First-principles data

When K2PtC2 in P-3m1 (-1% biaxial strain in the (0001) plane) is calculated with GLLB-SC, the calculated band gap is 2.48 eV.
When ZnHgMg2O4 in No. 38 is calculated with LDA, the calculated band gap is 0.60 eV.
When a 2D form of ReMoS4 (biaxial strain ε_∥ = -1.6%) is calculated with PBE, the calculated band gap is 0.00 eV.
We ran HSE06 on RuGe in No. 221 and found that its calculated band gap is 0.00 eV. Measurements on RuGe (B20 cubic, P213) find a band gap of 0.15 eV (ceramic, electrical resistivity).
When SnGe2Se3 in Cm is calculated with HSE06@PBE, the calculated band gap is 0.48 eV.
We ran GW (G0W0 from PBEsol) on cubic TiPbO3 in No. 221 (remark: doubtful: the step to a band edge, which was taken from another method's bands, may not hold here) and found that its calculated band gap is 3.11 eV.
When Ta3GeSi5 in No. 8 is calculated with PBE, the calculated band gap is 0.00 eV.
We ran GFN1-xTB (tight binding) on AlB7N8 in No. 44 (P = 4 GPa) and found that its calculated band gap is 0.22 eV.
When Sr2SeSO2 in No. 160 is calculated with PBEsol, the calculated band gap is 0.48 eV.
We ran GW (G0W0 from PBEsol) on altaite (PbTe) (-1% (001) biaxial strain) and found that its calculated band gap is 1.01 eV. As measured, unstrained PbTe (cubic, Fm-3m) has a band gap of 0.31 eV (298 K).
We ran WC on Se in P3121 (+1% uniaxial strain along [0001]) and found that its calculated band gap is 0.26 eV. Measurements on unstrained Se (P3121) find a band gap of 1.79 eV.
When CaF2 in No. 225 (uniaxial [001] strain of -1%) is calculated with PBE0@PBE, the calculated band gap is 9.99 eV. When unstrained CaF2 (Fm-3m) is measured, the band gap is 12.5 eV.